At the phonons alone in r2SCAN, at 300 K level, antiperovskite La3AlN shows an electronic mean free path ℓ at T = 300 K of 6.0 nm and a resistivity due to electron-phonon scattering at 300 K of 39.58 μΩ-cm.
According to PBEsol, for the best-conducting or the mean polarisation, YNi2B2C in I4/mmm, no. 139 (wavelength: 633, thickness: 10) (remark: above a zero of ε1 at 2.30 eV that is too damped to count) has a ħω_p of the lowest plasmon (most conductive polarisation or polarisation average) of 15.42 eV.
At the HSE06 with independent particles level, tetragonal Rb2KScF6 shows an Abbe number from the HSE06 band structure of 96.4, an ε∞ (HSE06-IPA) of 2.03 and an optical absorption coefficient at 193 nm (HSE06 bands) of 0 per μm.
According to r²SCAN, yttrium nickel silicide (YNi3Si2) in Imma, no. 74 has a calculated density of 6.47 g cm⁻³, an E_compound − E_competing phases of 58 meV per atom, a cohesive energy of 5.28 eV/atom and a density of states at the Fermi level of 0.51 per eV per atom.
According to r²SCAN, the (021) surface plane of calcium magnesium fluoride (CaMgF4) in C2/c, no. 15 has an IP of 8.45 eV.
At the r²SCAN level, orthorhombic BaSi2 in Pnma shows a largest principal value of the r2SCAN BTE lattice thermal conductivity tensor at 300 K of 1.59 W/(m K) and a r2SCAN gain in phonon thermal conductivity at 300 K with all elements monoisotopic of 0.34 %.
At the Boltzmann equation in r2SCAN, with Mg's mass set to 47.9 level, layered hexagonal MgMoN2 (temperature: 300, grain: 20, mass of: Mg, mass: 47.9) shows a κl,avg (T = 300 K, grain size 20 nm, BTE/r2SCAN, mass of one species altered) of 13.44 W/(m K).
At the r²SCAN level, LiOsGe4 in I4/mcm shows a shear modulus of elasticity of 81 GPa and an E-modulus of 192 GPa.
At the r²SCAN level, the (111) surface plane of lanthanum iridium germanide (LaIrGe2) in Cmcm, no. 63 shows a surface formation energy of 1.20 J/m^2.
At the r²SCAN level, kappa-Ga2O3 shows a shear modulus of elasticity of 76.9 GPa and an E-modulus of 205 GPa. Experimentally, Ga2O3 (Pna21) has a Young's modulus of 256.1 GPa (film, (001) face, nanoindentation). Experimentally, Ga2O3 (β, C2/m) has a shear modulus of 88 GPa (Voigt average from measured single-crystal stiffnesses).
According to r2SCAN+rVV10, Ag2HgSiSe3S in Pmn21, no. 31 has a mean atomic volume of 24.5 A^3/atom.
At the r²SCAN level, the (112) surface of Zn2TeSe in P-4m2 shows a surface formation energy of 0.33 J/m^2.